{"compound": "TiSe5", "space_group": "Cmcm", "system": "at 1.5 GPa", "method": "rev-vdW-DF2", "volume per atom [A^3/atom]": 23.1}
{"compound": "Y4SeO2", "space_group": "No. 166", "method": "r2SCAN+D3(BJ)-ATM", "volume per atom [A^3/atom]": 19.4}
{"compound": "Ni2Sc2Ge3", "space_group": "No. 63", "method": "PBEsol", "volume per atom [A^3/atom]": 15.4}
{"compound": "LiRbH2Br2Cl2", "space_group": "No. 5", "system": "under uniaxial strain of -2.4% in the [010] direction", "method": "SevenNet-0 (machine-learned potential)", "volume per atom [A^3/atom]": 27.3}
{"compound": "SrMgSi4", "space_group": "P6/mmm", "method": "LDA", "volume per atom [A^3/atom]": 18.6}
{"compound": "Al2GaIn3As6", "space_group": "No. 8", "system": "(001)-plane biaxial strain: +2.4%", "method": "TPSS", "volume per atom [A^3/atom]": 26.8}
{"compound": "Zr2SiGe3", "space_group": "C2", "method": "PBEsol", "volume per atom [A^3/atom]": 17.2}
{"compound": "C12H12CrO6", "space_group": "R3", "system": "at 0.5 GPa", "method": "rVV10", "volume per atom [A^3/atom]": 9.4, "experiment": "C12H12CrO6 (R3) at ambient pressure: volume 10.30 Å³/atom (293 K, diffraction)"}
{"compound": "NiPdScCd", "space_group": "No. 216", "method": "WC", "volume per atom [A^3/atom]": 15.8}
{"compound": "HgCu2Sc3", "space_group": "No. 123", "method": "HSE06", "volume per atom [A^3/atom]": 18.7}
{"compound": "AlIn6N7", "space_group": "No. 139", "method": "r²SCAN", "volume per atom [A^3/atom]": 12.1}
{"compound": "Zr3MgN4", "space_group": "No. 139", "method": "N12", "volume per atom [A^3/atom]": 11.3}